Calculated properties

crystal & symmetry & system & theory & remark & calculated band gap [eV] & measured \\
\hline
Al2PSb & R3m & - & DFT (PBE) & - & 0.38 & - \\
gold indium iodide AuInI$_{4}$ & R-3m & - & optB88-vdW & - & 0.00 & - \\
B2 KBr & - & P = 4 GPa & DFT-LDA & - & 4.57 & KBr (phase not stated) at ambient pressure: band gap 7.4 eV (from Wannier series limit, n=1 and 2 lines, optical exciton series) \\
indium copper gallium oxide InCuGa$_{2}$O$_{4}$ & P-6m2 & - & r2SCAN meta-GGA & doubtful: so small a gap may close between the k-points & 0.07 & - \\
ordered In$_{0.8}$Al$_{0.2}$As & I-4m2 & - & optB88-vdW & - & 0.00 & - \\
lanthanum iridium phosphide LaIrP & I4$_{1}$md & -2.25% biaxial strain in (110), no Poisson relaxation & r2SCAN meta-GGA & - & 0.00 & unstrained LaIrP (I41md): band gap 0 eV (a metal, no gap) \\
ordered Mg$_{0.2}$Zn$_{0.8}$O & I-4 & - & DFT (PBE) & - & 1.21 & Mg0.2Zn0.8O (wurtzite, P63mc): band gap 3.58 eV (film, 300 K, UV-Vis transmittance and reflectance) \\
Mg3Be3Zn2S8 & C2/m & - & DFT (PBE) & - & 1.07 & - \\
niobium aluminum telluride Nb$_{4}$AlTe$_{8}$ & F-43m & (111)-plane biaxial strain: -3% & optB88-vdW & - & 0.00 & - \\
NbSnS2Se2 & Cm & +3.6% shear strain between [010] and [100] & DFT-LDA & - & 0.00 & - \\
zirconium cobalt phosphide ZrCoP & F-43m & - & HSE03 & - & 1.77 & - \\
ordered Ta$_{0.6}$Nb$_{0.4}$Ru & P2/m & shear strain of +6.75% between the [001] and [010] directions & MS2 & - & 0.00 & - \\
PtPdTe$_{2}$Se$_{2}$ & P3m1 & uniaxial strain ε = +3% along [11-20] & DFT (PBEsol) & - & 0.00 & - \\
zinc blende MgTe & - & - & HSE06@PBE & - & 3.24 & band gap 3.6 eV \\
magnesium palladium oxide Mg$_{2}$Pd$_{3}$O$_{8}$ & P6$_{3}$mc & shear strain of +3.38% between the [1-100] and [0001] directions & r2SCAN+rVV10 & - & 1.15 & - \\
lithium copper fluoride LiCu$_{2}$F$_{5}$ & Cmcm & - & DFT (PBEsol) & - & 0.00 & - \\